Computed values

compound  space group  functional  remark  result  observed
PdSe  P4_2/mbc  BEEF-vdW  -  cell length a 11.904 angstrom; c-axis lattice parameter 7.161 angstrom  a = 11.565, c = 6.998 Å (153 K, diffraction)
AlB2-type MgB2  -  r2SCAN  -  cell length a 3.071 angstrom; c-axis lattice parameter 3.516 angstrom  a = 3.086, c = 3.524 Å (hexagonal AlB2-type, ceramic, X-ray diffraction)
cotunnite-type ThS2  -  HSEsol  -  calculated lowest direct bandgap 1.54 eV  -
LaAu2Ge2  I4/mmm  r2SCAN  -  atomic volume 21 Å³ per atom  -
full-Heusler Ru2VGe  -  SCAN  -  V spin moment 0.97 μB  -
B3 BeTe  -  r2SCAN  -  calculated lowest direct bandgap 4.03 eV  smallest direct gap = 4.1 eV (298 K)
Li2SiO3  Cmc21  PBE+D3  -  atomic volume 10 Å³ per atom  volume = 9.84 Å³/atom (diffraction)
Zr3Al  Pm-3m  SCAN  -  magnetization M 0.0 Bohr magnetons per atom  -
olivine-type BeAl2O4  -  r2SCAN+D3  -  high-frequency dielectric constant 2.98  -
InTe  Fm-3m  r2SCAN+D4  without LO-TO splitting  highest phonon wavenumber at q = 0 (without LO–TO splitting) 86 cm⁻¹  -
BaLa2In2Se7  Pbam  HSEsol  -  formation energy from the elements -1.7 eV/atom  -
Lu2O3  Ia-3  PBEsol  -  G (polycrystalline average) 72.0 GPa; isotropic modulus of elasticity E 188 GPa; Poisson's ratio (polycrystalline average) 0.305; C11 242 GPa; C12 120 GPa; C13 120 GPa  shear modulus = 69.31 GPa (Mn2O3 type, polycrystal, 293 K, 96% dense, resonance), Young's modulus = 200 GPa (ceramic), Poisson's ratio = 0.3 (ceramic)
Nb5Ga3  I4/mcm  optB86b-vdW  -  atomic volume 17 Å³ per atom  volume = 16.78 Å³/atom (diffraction)
inverse spinel Fe2TiO4  Imma  HSEsol  -  calculated lowest direct bandgap 1.25 eV  Fe2TiO4 (Fd-3m): band gap = 2.2 eV
B2 PdAl  -  PBE  -  atomic volume 15 Å³ per atom  -
Ag3PO4  P-43n  PBE  -  formation energy from the elements -1.0 eV/atom  formation enthalpy = -990 kJ/mol (cubic, 298 K)
Ca3Cr2Si3O12  Ia-3d  revPBE  -  B0 133 GPa  bulk modulus = 164.2 GPa (polycrystal, 300 K, X-ray compression)
calcite-type MgCO3  -  PBE0  -  C33 154 GPa; C44 55.4 GPa; C66 91.9 GPa  C33 = 156 GPa (magnesite, 298 K), C44 = 54.8 GPa (magnesite, 298 K), C66 = 93 GPa (Brillouin scattering)
zinc-blende InP  F-43m  r2SCAN  -  cell length a 5.906 angstrom  a = 5.869 Å (sphalerite, 298 K)
CaI2  P-3m1  r2SCAN  -  atomic volume 43 Å³ per atom  -
B1 MgS  -  r2SCAN+rVV10  -  cell length a 5.190 angstrom  a = 5.2 Å (298 K, X-ray powder diffraction)
CePt  Cmcm  PBEsol  -  Ce spin moment 0.36 μB  -
L21 Ni2TiSn  -  AM05  -  atomic volume 14 Å³ per atom  volume = 14.11 Å³/atom (diffraction)
RbPb2Cl5  P21/c  r2SCANh  -  formation energy from the elements -1.6 eV/atom  -